- Mg2Cd4TeSSe4 (space group C2/m): HSE06 calculated min. direct gap 0.422 eV
- Al5InAs6 (space group P3m1, #156): TPSSh calculated min. direct gap 1.881 eV
- 2H-WSe2 (space group P63/mmc, #194), ε_[0001] = -2%, uniaxial: HSE06+D3(BJ) calculated min. direct gap 1.896 eV; vs experiment: unstrained WSe2 (P63/mmc): smallest direct gap = 1.62 eV (spectroscopic ellipsometry)
- AlPdTiLi (space group F-43m, #216): PBE0 calculated min. direct gap 2.249 eV
- AgGaP2Se5S (space group P1): LDA calculated min. direct gap 0.704 eV
- SnGe2SiO8 (space group P2/m): PBEsol calculated min. direct gap 1.740 eV
- arsenopyrite-type FeAsTe, ε_[010] = -2%, uniaxial: HSE06 calculated min. direct gap 1.666 eV, elastic strain energy 6.139 meV/atom, longitudinal stress in uniaxial tension (+) or compression (−) -5.706 GPa
- MgO (space group Fm-3m, #225): HSE06 calculated min. direct gap 6.521 eV; vs experiment: band gap = 7.5 eV (rocksalt, direct)
- AgCsPo (space group P4/nmm, #129): SOGGA calculated min. direct gap 0.341 eV
- YInGa2N4 (space group I-4): GW (G0W0@HSE06) calculated min. direct gap 2.793 eV
- chalcopyrite MgGeP2, external pressure of 1.5 GPa: r2SCAN calculated min. direct gap 1.672 eV; vs experiment: MgGeP2 (sphalerite, F-43m) at ambient pressure: band gap = 2.0 eV
- BiLuO3 (space group R-3, #148), external pressure of 2 GPa: r2SCANh calculated min. direct gap 3.634 eV
- CsHO (space group Cmc21, #36), biaxial ε∥ = -3%, (001) plane: DD-r2SCANH calculated min. direct gap 7.607 eV
- MgCu2SiSe2Te2 (space group C2, #5): B3PW91 calculated min. direct gap 2.089 eV
- Ga2CdSe4 (space group P-42m, #111): r2SCAN calculated min. direct gap 1.516 eV; vs experiment: Ga2CdSe4 (I-4): smallest direct gap = 2.41 eV (direct, optical absorption)
- GeSi2 (space group P-3m1, #164), biaxial ε∥ = +1.5%, (0001) plane: evGW0@r2SCAN calculated min. direct gap 1.595 eV
- CdAg2GeTe2Se2 (space group C2, #5), biaxial ε∥ = -0.75%, (100) plane: TASK calculated min. direct gap 0.694 eV
- phenacite-type Ge3N4: HSE06 calculated min. direct gap 3.837 eV
- CdRb2F2I2 (space group I4/mmm, #139): B3LYP+SOC (remark: doubtful: it relaxed to a cell whose proportions differ from the given one's by over 8%) calculated min. direct gap 3.773 eV, C11 27.77 GPa, C12 18.68 GPa, C13 0.19 GPa, C33 -0.11 GPa, C44 0.25 GPa
- LiGaGe (space group F-43m), on the lattice of LiAlGe: HSE06 calculated min. direct gap 0.669 eV
- TaKN2 (space group I-42d, #122): r2SCAN calculated min. direct gap 3.070 eV; vs experiment: TaKN2 (Pbca): band gap = 2.5 eV (powder, diffuse reflectance)
- C (space group Fd-3m): rSCAN calculated min. direct gap 5.848 eV; vs experiment: smallest direct gap = 7.12 eV (diamond, single crystal, 133 K, reflectance)
- CuGaCl4 (space group I-4), +1% biaxial strain in the (001) plane: HSE06 calculated min. direct gap 3.917 eV
- CaRaSe2 (space group R-3m, #166): PBEsol calculated min. direct gap 2.252 eV
- SnIn2S (space group I-42d, #122), biaxial ε∥ = -1.5%, (001) plane: M06-2X calculated min. direct gap 2.622 eV
- SnSr4Te5 (space group I4/mmm, #139): HSE06 calculated min. direct gap 1.219 eV
- GaAl2P2As (space group P3m1), at 1.5 GPa: HSE06 calculated min. direct gap 2.626 eV
- MgCdHgSe3 (space group Cm): HSE06 calculated min. direct gap 1.539 eV
- CaSe2 (space group C2/c, #15): HSE06 calculated min. direct gap 1.324 eV
- Rb4ClBr3 (space group Pm-3m, #221), ε_[110] = +2.4%, uniaxial: HSE06 calculated min. direct gap 5.468 eV, elastic strain energy 1.038 meV/atom, longitudinal stress in uniaxial tension (+) or compression (−) 0.340 GPa
- Mg4S2SeTe (space group Cm, #8): HSE06 calculated min. direct gap 1.827 eV, mh* (harmonic average over directions) 0.429 m₀
- rhombohedral TaBiBa2O6: r2SCAN+rVV10 calculated min. direct gap 2.894 eV; vs experiment: TaBiBa2O6 (R-3): band gap = 3.2 eV (film, 40 nm, optical absorption)